When Co3Ir [P-6m2] is calculated with r2SCAN, the formation energy from the elements is 0.06 eV per atom.
We ran r2SCAN+rVV10 on Na3Sm2DySe6 [C2/m] and found that its formation energy from the elements is -1.98 eV per atom.
We ran r2SCAN on CaYAu2 [P4/mmm] and found that its formation energy from the elements is -0.87 eV per atom.
When Gd6MnSi2S14 [P3] is calculated with r2SCAN, the formation energy from the elements is -1.87 eV per atom.
When MoFeNi2 [I4/mmm] is calculated with r2SCAN, the formation energy from the elements is 0.06 eV per atom.
When CaPd2In7 [I4/mmm] is calculated with r2SCAN, the formation energy from the elements is -0.47 eV per atom.
When Sr2Si [P63/mmc] is calculated with r2SCAN, the formation energy from the elements is -0.38 eV per atom. Experimentally, Sr2Si (Pnma) has a formation enthalpy of -119.1 kJ/mol (powder, 298 K, Knudsen effusion mass spectrometry and weight loss).
We ran r2SCAN on Fe8Co2Si [C2/m] and found that its formation energy from the elements is -0.12 eV per atom.
We ran r2SCAN on CaSc2Se3 [Immm] and found that its formation energy from the elements is -1.93 eV per atom.
We ran r2SCAN on Li3Sc2HfS6 [C2/m] and found that its formation energy from the elements is -1.91 eV per atom.
When CsTb2Ag3Te5 [Cmcm] is calculated with r2SCAN+rVV10, the formation energy from the elements is -1.05 eV per atom.
When Na2TlMnCl6 [R3] is calculated with r2SCAN+U+rVV10, the formation energy from the elements is -1.56 eV per atom.
When Zr3RhPt2ZnIn2 [Amm2] is calculated with r2SCAN, the formation energy from the elements is -0.85 eV per atom.
We ran r2SCAN+U on Rb2GaNpBr6 [P21/c] and found that its formation energy from the elements is -1.71 eV per atom.
We ran r2SCAN on Rb3PO4·7H2O [P21] and found that its formation energy from the elements is -1.43 eV per atom.
When Ba3PbSn2O9 [P-3m1] is calculated with r2SCAN, the formation energy from the elements is -2.27 eV per atom.